DFT results

phonons alone in PBEsol, at 300 K run on KPd3HgSe2 (R-3m) finished: mean free path of electrons at 300 K = 21.5 nm
r2SCAN run on LuAu3 (Pmmn) finished: energy of formation = -0.74 eV/atom
r²SCAN+rVV10 run on Li₃PO₂S₂ (P2₁) finished: density = 2.18 g/cm³, energy above competing phases = 33 meV/atom, cohesive energy = 4.35 eV/atom
at 0 K, the Pockels tensor run on Mg3(BO3)F3 (P63/m) finished: largest clamped Pockels coefficient r = 0.00 pm/V, largest clamped n³r over the permittivity along the field = 0.00 pm/V, clamped n³r in the best direction = 0.0 pm/V
r2SCAN run on RuTe₂ (Pa-3), temperature: 300 finished: lattice thermal conductivity in its best direction at 300 K by the Boltzmann equation in r2SCAN = 17.04 W/(m K), lattice thermal conductivity in its worst direction at 300 K by the Boltzmann equation in r2SCAN = 17.04 W/(m K), ratio of the best direction's lattice thermal conductivity to the worst's at 300 K by the Boltzmann equation in r2SCAN = 1.00, mean lattice thermal conductivity with one isotope of each element at 300 K by the Boltzmann equation in r2SCAN = 19.39 W/(m K), mean width of the phonons, as a share of their frequency, in r2SCAN at 300 K = 0.2 %, share of the lattice thermal conductivity that is tunnelling between modes at 300 K by the Boltzmann equation in r2SCAN = 2 %
r2SCAN run on Cs₂Pb₂S₃ (I2₁3) finished: volume = 42.7 Å³/atom
r2SCAN run on Mg₃Cu₂Sn₃ (Imm2) finished: volume = 21.6 Å³/atom
PBEsol, fully quasi-harmonic run on Zr₆CoSn₂ (P-62m) finished: mean linear thermal expansion at 300 K in the full quasi-harmonic approximation by PBEsol = 8.9 10⁻⁶/K
r2SCAN run on RbTiF₅ (Pmmn) finished: static permittivity = 19.0
r²SCAN+rVV10 run on Cu₃NbSe₄ (I-42m) finished: static permittivity = 18.5
r2SCAN run on YPd₂Be₂ (I4/mmm) finished: net moment = 0.00 μB/atom
r2SCAN run on CsGeIO₆ (P312) finished: energy of formation = -1.15 eV/atom
r2SCAN run on BeGeO3 (C2/m) finished: mean electron mass = 0.42 m_e
r2SCAN run on ordered Rb₀.₅Li₁.₅S (C2/m) finished: calculated least direct gap = 3.74 eV
r2SCAN run on K2BaBiH (P4/mmm) finished: density = 4.35 g/cm³, energy above competing phases = 7 meV/atom, cohesive energy = 2.34 eV/atom
r2SCAN run on Li3CuBr3Cl (P3m1) finished: energy of formation = -1.46 eV/atom
PET-OMATPES, in a cluster expansion on structures that the potential relaxed and DFT didn't run on Lu₅YCu₄ (P4/mmm), pair: Lu Y finished: disordering temperature by a learned potential's cluster expansion = 400 K, temperature of full disorder by a learned potential's cluster expansion = 2160 K, share of antisites at 1000 K by a learned potential's cluster expansion = 63.8 %, ordering energy by a learned potential's cluster expansion = 10 meV per atom
r2SCAN run on Nb₂Ir₂SnSb (P-4m2) finished: net moment = 0.15 μB/atom
r²SCAN, of the electrons alone, at long wavelengths run on Li2MgBr4 (I-42m) finished: birefringence = 0.005, refractive index = 1.656
r²SCAN+rVV10 run on BaIn₂Te₄ (Ama2) finished: energy of formation = -0.95 eV/atom
HSE06 run on MnThSe₃ (Cmcm) finished: calculated least direct gap = 1.71 eV
LDA run on TaPt₅Si (P4/mmm) finished: depth of absorption at 30.4 nm by TDDFT = 8.3 nm, depth of absorption at 58.4 nm by TDDFT = 5.5 nm, reflectance at 30.4 nm by TDDFT = 3.01 %, reflectance at 58.4 nm by TDDFT = 21.8 %
r2SCAN run on HfTaB2P (P3m1) finished: volume = 12.2 Å³/atom
PBEsol run on NaCa3N (P3m1) finished: lowest plasma frequency of any direction = 0.92 eV, highest plasma frequency of any direction = 3.56 eV, root-mean-square Fermi velocity = 4.46 10⁵ m/s, resistivity times mean free path = 25.9 10⁻¹⁶ Ω m², resistivity times mean free path, along the best axis = 18.0 10⁻¹⁶ Ω m², resistivity times mean free path, along the worst axis = 203.6 10⁻¹⁶ Ω m²
anisotropic Eliashberg theory in r²SCAN run on L12 Pt3Zn (Pm-3m) finished: superconducting temperature by anisotropic Eliashberg theory in r2SCAN = 1.8 K
r2SCAN run on LiNbWO6 (R3) finished: calculated least direct gap = 3.39 eV
r²SCAN+rVV10 run on Ca5Au4Te3 (P-3m1) finished: least plasma energy over polarisations = 0.25 eV, share of sunlight that a flat surface absorbs = 63 %
r²SCAN+rVV10 run on RbN₃ (C2/m) finished: density = 2.99 g/cm³, energy above competing phases = 17 meV/atom, cohesive energy = 4.03 eV/atom; vs experimental value: RbN3 (tetragonal, I4/mcm): density 2.79 g/cm³ (298 K)
a calculation of effective masses (r²SCAN on HSE06's structure, without spin-orbit coupling) run on LiNbO3-type MgSnO₃ finished: mean hole mass = 2.96 mₑ, density-of-states mass of the electrons = 0.33 mₑ, electron mass in the lightest direction = 0.32 mₑ, electron mass in the heaviest direction = 0.34 mₑ, electrons' distance to the next band at their edge = 4.02 eV, density-of-states mass of the holes = 9.31 mₑ
r²SCAN+rVV10 run on PbGa₂GeS₆ (P1) finished: lowest optical vibration at Γ = 47 cm⁻¹, highest vibration at Γ, with the longitudinal shift = 435 cm⁻¹, mean frequency of the polar vibrations = 63 cm⁻¹
r2SCAN run on La₂HgH₂ (I4/mmm) finished: volume = 20.9 Å³/atom
r²SCAN+U run on CuCrO₂ (R-3m) finished: volume = 10.9 Å³/atom; vs experimental value: volume 10.91 Å³/atom (diffraction)